Simulation summary

triclinic BaHf3V8O24 (barium hafnium vanadium oxide) [P-1], element: V
functional: PBEsol+U+V (U and V by linear response)
largest moment of an atom by PBEsol+U+V: 0.73 μB

tetragonal CaRb2H2F2 [I4/mmm]
functional: an estimate of Ce³⁺'s light (PBEsol ΔSCF and a learned potential's force constants)
estimated Stokes shift of Ce³⁺: 0.29 eV
estimated width of each of Ce³⁺'s two emission bands at 300 K: 263 meV

tetragonal Mo15Sn2Bi2 intermetallic [P4/mmm]
functional: r²SCAN+rVV10
density: 9.96 g/cm³
energy above competing phases: 22 meV/atom
cohesive energy: 5.35 eV/atom
states at Fermi level: 0.51 per eV per atom

monoclinic SrB5C2N2H3 [Pc]
functional: HSE
volume: 9 Å³/atom

hexagonal Al2W3N6 (aluminum tungsten nitride) [P6_3/mcm], (11-20) surface plane
functional: r²SCAN
surface energy: 2.9 J/m2

ilmenite sodium metabismuthate(0001) surface [R-3], slab: large
functional: the study of adsorption in HSE06+D4 (starting from r²SCAN's structures)
adsorption energy of OH by HSE06+D4: 2.38 eV

rhombohedral Tl2GeF6 (thallium hexafluorogermanate) [R-3m]
functional: r²SCAN
volume: 17 Å³/atom

orthorhombic MoO3 (molybdic anhydride) [Ama2], (010) surface plane
functional: r²SCAN
surface energy: 0.1 J/m2